{"compound": "L11 NiCu", "space_group": "R-3m", "system": "+3% uniaxial strain along [0001]", "method": "MEAM (force field)", "cell volume per atom [Å³/atom]": 12}
{"compound": "Mg₁₄MoGa", "space_group": "No. 38", "method": "PET-OMat-S (machine-learned potential)", "cell volume per atom [Å³/atom]": 21}
{"compound": "BiSb3Se6", "space_group": "R3m", "system": "-1.5% biaxial strain in the (0001) plane", "method": "PET-OMat-S+D3(BJ) (machine-learned potential)", "cell volume per atom [Å³/atom]": 27}
{"compound": "CaF₂", "space_group": "No. 225", "system": "at 2.5 GPa", "method": "PET-OMat-S (machine-learned potential)", "cell volume per atom [Å³/atom]": 14, "lab value": "CaF2 (Fm-3m) at ambient pressure: volume = 13.58 Å³/atom (diffraction)"}
{"compound": "MgZnIn₄O₈", "space_group": "No. 216", "method": "MACE-MPA-0 (machine-learned potential)", "cell volume per atom [Å³/atom]": 13}
{"compound": "w-AlN", "system": "-0.8% uniaxial strain along [11-20]", "method": "PBEsol", "cell volume per atom [Å³/atom]": 10, "lab value": "unstrained AlN (P63mc): volume = 10.43 Å³/atom (diffraction)"}
{"compound": "KLaZr₂O₆", "space_group": "No. 123", "system": "at 2.5 GPa", "method": "PET-OMAD-S (machine-learned potential)", "cell volume per atom [Å³/atom]": 14}
{"compound": "SiSn", "space_group": "F-43m", "system": "at 2 GPa", "method": "CHGNet 0.3.0 (machine-learned potential)", "cell volume per atom [Å³/atom]": 27}
{"compound": "MgZnSn2O6", "space_group": "R3", "system": "-1.5% biaxial strain in the (0001) plane", "method": "PBEsol", "cell volume per atom [Å³/atom]": 11}
{"compound": "TaNb3P4", "space_group": "Cc", "system": "Cc order with 38% unlike pairs", "method": "PBEsol", "cell volume per atom [Å³/atom]": 16}
{"compound": "PbTiCSe", "space_group": "No. 160", "system": "+0.75% biaxial strain in the (0001) plane", "method": "rev-vdW-DF2", "cell volume per atom [Å³/atom]": 25}
{"compound": "Ge₂STe", "space_group": "No. 8", "system": "-2% biaxial strain in the (001) plane", "method": "PBEsol", "cell volume per atom [Å³/atom]": 22}
{"compound": "Hg₃Ag₃P₂", "space_group": "No. 47", "method": "SevenNet-0 (machine-learned potential)", "cell volume per atom [Å³/atom]": 27}
{"compound": "defect chalcopyrite CdIn₂Te₄", "space_group": "No. 82", "method": "LDA", "cell volume per atom [Å³/atom]": 33, "lab value": "volume = 34.10 Å³/atom (diffraction)"}
{"compound": "Na3ClI2", "space_group": "P-3m1", "system": "-1.5% biaxial strain in the (0001) plane", "method": "LDA", "cell volume per atom [Å³/atom]": 27}
{"compound": "B1 FeO", "system": "started as rocksalt", "method": "PBE", "cell volume per atom [Å³/atom]": 10, "lab value": "volume = 10.12 Å³/atom (298 K, diffraction)"}
{"compound": "Ba₂FeTaO₆", "space_group": "No. 225", "method": "PBE", "cell volume per atom [Å³/atom]": 14}
{"compound": "HfZrAs4", "space_group": "Pmn21", "system": "-3% biaxial strain in the (100) plane", "method": "MACE-MPA-0 (machine-learned potential)", "cell volume per atom [Å³/atom]": 18}
{"compound": "Sn₅C₄Ge", "space_group": "No. 160", "system": "at 20 GPa", "method": "PBEsol", "cell volume per atom [Å³/atom]": 16}
{"compound": "marcasite-type NiAs₂", "system": "-1.6% biaxial strain in the (001) plane", "method": "PET-MAD-S 1.6 (machine-learned potential)", "cell volume per atom [Å³/atom]": 16, "lab value": "unstrained NiAs2 (Pnnm): volume = 16.29 Å³/atom (diffraction)"}
{"compound": "RbNiBO3", "space_group": "P212121", "method": "PBE+U", "cell volume per atom [Å³/atom]": 14}
{"compound": "MnNi6Al", "space_group": "P4/mmm", "method": "PBE", "cell volume per atom [Å³/atom]": 11}
{"compound": "CsCl-type LiAg", "method": "revPBE+D3(BJ)", "cell volume per atom [Å³/atom]": 14, "lab value": "volume = 15.90 Å³/atom (diffraction)"}
{"compound": "ZnSnO₃", "space_group": "No. 12", "method": "MACE-MPA-0 (machine-learned potential)", "cell volume per atom [Å³/atom]": 13}
{"compound": "Sn₄S₂SeTe", "space_group": "No. 47", "method": "r2SCAN", "cell volume per atom [Å³/atom]": 27}
{"compound": "As₄S₃Te₃", "space_group": "No. 12", "method": "optB88-vdW", "cell volume per atom [Å³/atom]": 26}
{"compound": "Cd₃SSeTe", "space_group": "No. 8", "system": "Cm order with 57% unlike pairs", "method": "Stillinger-Weber (force field)", "cell volume per atom [Å³/atom]": 29}
{"compound": "TiVSi₂", "space_group": "No. 25", "system": "+1.2% biaxial strain in the (010) plane", "method": "MACE-MPA-0 (machine-learned potential)", "cell volume per atom [Å³/atom]": 14}
{"compound": "TlI", "space_group": "No. 216", "method": "rev-vdW-DF2", "cell volume per atom [Å³/atom]": 60, "lab value": "TlI (Pm-3m): volume = 36.99 Å³/atom (diffraction)"}
{"compound": "Cu3In2AlO6", "space_group": "C2/m", "method": "PBE", "cell volume per atom [Å³/atom]": 13}
{"compound": "ZrSnO₄", "space_group": "No. 4", "method": "PBE", "cell volume per atom [Å³/atom]": 28}
{"compound": "Zr₄Fe₆AlSb", "space_group": "No. 164", "system": "no spin", "method": "LDA", "cell volume per atom [Å³/atom]": 14}